[r²SCAN] GdRuB2 [Pnma]: log-log slope of magnetic moment versus volume = 0.30, modulus of hydrostatic compression = 182 GPa
[r2SCAN+rVV10] monoclinic V2SeS3 [#12]: log-log slope of magnetic moment versus volume = 0.61, modulus of hydrostatic compression = 32.1 GPa
[r²SCAN] tetragonal Sc4Au2O [#139]: log-log slope of magnetic moment versus volume = 6.10, modulus of hydrostatic compression = 110 GPa
[r²SCAN] tetragonal Co4IrAl5 [#123]: log-log slope of magnetic moment versus volume = 3.19, modulus of hydrostatic compression = 195 GPa
[r²SCAN] cubic Zr6PdIn [#200]: log-log slope of magnetic moment versus volume = 8.54, modulus of hydrostatic compression = 108 GPa
[r²SCAN] orthorhombic CuNi2Se4 [#65]: log-log slope of magnetic moment versus volume = 6.22, modulus of hydrostatic compression = 84.4 GPa
[r²SCAN] Ag2BiCuF8 [P-1]: log-log slope of magnetic moment versus volume = 0.09, modulus of hydrostatic compression = 69.0 GPa
[r2SCAN+U] orthorhombic Ti2OF5 [#44]: log-log slope of magnetic moment versus volume = 0.02, modulus of hydrostatic compression = 24.7 GPa
[r2SCAN+rVV10] tetragonal Ni5GaSe2 [#139]: log-log slope of magnetic moment versus volume = 2.30, modulus of hydrostatic compression = 52.2 GPa
[r²SCAN] orthorhombic MnB4 (manganese tetraboride) [#71]: log-log slope of magnetic moment versus volume = 1.73, modulus of hydrostatic compression = 277 GPa [expt.: MnB4 (monoclinic, Peierls-distorted, P21/c): bulk modulus = 254 GPa (synchrotron powder X-ray diffraction in diamond anvil cell)]
[r²SCAN] tetragonal HfZrCu2 [#123]: log-log slope of magnetic moment versus volume = 0.15, modulus of hydrostatic compression = 129 GPa
[r²SCAN] tetragonal Mn13Si3 [#99]: log-log slope of magnetic moment versus volume = 1.45, modulus of hydrostatic compression = 94.6 GPa